Sb2Te3 (C2/m) | LDA | volume per atom 30.2 Å³/atom; vs measured: Sb2Te3 (R-3m): volume 31.24 Å³/atom (diffraction)
Nb2VCN2 (P-6m2) | r²SCAN | volume per atom 10.3 Å³/atom
tetragonal SnF2, uniaxial strain ε = +3% along [001] | GGA-PBEsol | volume per atom 17.7 Å³/atom; vs measured: unstrained SnF2 (P212121): volume 18.11 Å³/atom (diffraction)
GeSe2 (Fdd2) | GGA-PBE | volume per atom 33.8 Å³/atom
D022 Al3Ta | TPSS | volume per atom 15.7 Å³/atom; vs measured: volume 15.75 Å³/atom (293 K, diffraction)
Ni5Fe (P-3m1), under an applied pressure of 2 GPa | GGA-PBE | volume per atom 10.9 Å³/atom
ZrS2 (P21/c) | PET-MAD-S 1.6 (machine-learned potential) | volume per atom 20.9 Å³/atom
Janus SnSSe | LDA | volume per atom 23.3 Å³/atom
CuAsTe2 (R3m), under an applied pressure of 4 GPa | GGA-PBE | volume per atom 22.4 Å³/atom
Ga2Pt2HfSr (Imm2), under an applied pressure of 0.5 GPa | r²SCAN | volume per atom 20.1 Å³/atom
α-cristobalite SiO2 (P4_12_12) | SevenNet-l3i5+D3(BJ) (machine-learned potential) | volume per atom 13.9 Å³/atom; vs measured: volume 14.11 Å³/atom (10 K, diffraction)
GaInN2 (Cm) | PET-OMAD-S (machine-learned potential) | volume per atom 13.4 Å³/atom